First-principles data

Ca3 F8 Zn1 (Cmmm) by DFT (PBEsol) → ρ_calc 3.193 g/cc, average nearest-neighbour interatomic distance 2.127 Å, lattice parameter a 7.116 Å, b-axis lattice constant 7.163 Å, unit-cell parameter c 6.888 Å, mean Ca-site bond distance (CN = 6) 2.249 Å
Ni1 Ti1 (Pm-3m), keeping the TiPt lattice by DFT-LDA → density of states N(E) averaged over approximately E_F ± 0.2 eV 1.662 states/eV per atom, mean Fermi velocity ⟨v_F⟩ 2.905 10⁵ m/s, maximum spin magnetic moment on a single atom 0.000 μB
Ca2 Cl6 Cs1 Rb1 (P4/mmm) by DFT (PBE) (remark: doubtful) → reciprocal of the direction-averaged inverse hole effective mass 1.826 m₀
1T-CrS2, +2.4% strain applied along the [1-100] axis by rev-vdW-DF2 → lattice parameter a 3.361 Å, unit-cell parameter c 5.263 Å, ρ_calc 3.803 g/cc, average nearest-neighbour interatomic distance 2.340 Å, d_min(Cr–first shell) 2.340 Å, distance from Cr to its farthest first-shell neighbor 2.355 Å
TaWCSi (R3m), +1% biaxial strain in the (0001) plane by PET-MAD-S 1.6 (machine-learned potential) → mean atomic volume 13 Å³ per atom
Ru2 Si2 Sr1 Ti1 (P4mm) by MACE-MPA-0 (machine-learned potential) → elastic constant C44 11.99 GPa, VRH Poisson's ratio 0.324, polycrystalline P-wave velocity 4.430 km/s, isotropic aggregate V_S 2.263 km/s, θ_D from elastic constants 277.8 K
Cd1 Hg1 O2 (P3m1) by SevenNet-l3i5 (machine-learned potential) → formation enthalpy -0.6 eV atom⁻¹
In1 N5 Sc4 (I4/m) by r2SCAN+D3(BJ)-ATM (remark: without LO-TO splitting) → ω_max(Γ) 566 cm^-1
Al5 Ga1 N6 (P31m) by MS2 → calculated bandgap 4.1 eV
Ba1 O6 Pb1 Zr2 (Pmm2), uniaxial [001] strain of +1.6%, laterally clamped by DFT (PBE) → average electron effective mass 0.69 m₀
zinc-blende ZnS (F-43m), -1% uniaxial strain along [111] by WC → strain energy per atom 0.717 meV atom⁻¹, σ_uniaxial (tensile > 0) -1.190 GPa
body-centered cubic Au by WC → calculated bandgap 0.0 eV; vs expt.: Au (Fm-3m): band gap 0 eV (a metal, no gap)
Mg6 S1 Se5 (P3m1) by DFT (PBEsol) → Hill-averaged shear modulus G_H 14.91 GPa, Young's modulus E in the Hill approximation 40.60 GPa, elastic constant C11 70.81 GPa, elastic constant C12 41.71 GPa, elastic constant C13 36.45 GPa
YAlN2 (R-3m) by PET-OMAD-S (machine-learned potential) → lowest Γ-point phonon frequency excluding acoustic modes (imaginary reported as negative) 160.4 cm^-1
WSiC2 (P63mc), -3.6% biaxial strain in the (10-10) plane by DFT (PBE) → density of states N(E) averaged over approximately E_F ± 0.2 eV 0.442 states/eV per atom, strain energy per atom 44.94 meV atom⁻¹, ⟨σ_∥⟩ (tension positive) -16.48 GPa
Se1 Te1 W1, freestanding sheet, uniaxial Δa/a_0 = +3%, with a the shortest lattice vector by PET-OMat-S (machine-learned potential) → strain energy per atom 7.021 meV atom⁻¹, σ_2D (uniaxial, tensile positive) 2.070 N/m
Ge2SbGaTe5 (P3m1), -0.75% biaxial strain in the (0001) plane by rev-vdW-DF2 → lattice parameter a 4.161 Å, unit-cell parameter c 16.91 Å, ρ_calc 6.385 g/cc, average nearest-neighbour interatomic distance 2.919 Å, d_min(Sb–first shell) 2.996 Å, distance from Sb to its farthest first-shell neighbor 3.177 Å
Tl3Cu5O4 (C2) by DFT (PBEsol) → mean atomic volume 18 Å³ per atom
Cs1 Na3 Se6 (Cm) by DFT (PBEsol) → calculated direct band gap 0.805 eV
Sc5Al3N8 (P-6m2), P-6m2 order with 25% unlike pairs by DFT-LDA (remark: doubtful: it includes the strain energy of another functional's geometry) → formation enthalpy -1.9 eV atom⁻¹
β-Si3N4, at 5 GPa by GFN1-xTB (tight binding) → mean atomic volume 11 Å³ per atom; vs expt.: Si3N4 (P63/m) at ambient pressure: volume 10.40 Å³/atom (295 K, diffraction)
Mg1 Se2 Zn1 (Cm), +1.2% strain applied along the [001] axis by DFT-LDA → reciprocal of the direction-averaged inverse hole effective mass 0.340 m₀
Ni1 Si1 V6 (Pm-3) by MACE-MPA-0 (machine-learned potential) → compression modulus 164 GPa
double perovskite Cs2NaScCl6 (Fm-3m) by PET-OMat-S+D3(BJ) (machine-learned potential) → compression modulus 23 GPa
Co3 Cu3 Ni4 (P3m1), under biaxial strain of +1% in the (0001) plane by EAM (force field) → strain energy per atom 2.324 meV atom⁻¹, ⟨σ_∥⟩ (tension positive) 3.194 GPa
MoPt2-type VPt2 (Immm) by r2SCAN meta-GGA → density of states N(E) averaged over approximately E_F ± 0.2 eV 0.646 states/eV per atom, mean Fermi velocity ⟨v_F⟩ 4.943 10⁵ m/s
Te-I by DFT-LDA → mean atomic volume 31 Å³ per atom; vs expt.: volume 33.77 Å³/atom (diffraction)
SnGe4Pb (C2) by DFT (PBEsol) → mean Pb-site bond distance (CN = 4) 2.855 Å
O6 Si2 Zr1 (C222), biaxially strained by +2.4% in the (001) plane, cell otherwise fixed by DFT-LDA → calculated direct band gap 4.964 eV
Ga4 Mg1 O8 Zn1 (F-43m), under biaxial strain of -1.2% in the (110) plane by DFT (PBE) (remark: doubtful) → reciprocal of the direction-averaged inverse hole effective mass 2.241 m₀
As1 Ba1 Mn1 P1 (I4/mmm) by DFT (PBE) (remark: doubtful) → density of states N(E) averaged over approximately E_F ± 0.2 eV 0.219 states/eV per atom
Al1 Cs2 Ga1 S4 (C2), under biaxial strain of -2.4% in the (001) plane by r2SCAN meta-GGA → lattice parameter a 7.338 Å, b-axis lattice constant 12.07 Å, unit-cell parameter c 5.868 Å, ρ_calc 3.380 g/cc, average nearest-neighbour interatomic distance 2.596 Å, d_min(Al–first shell) 2.256 Å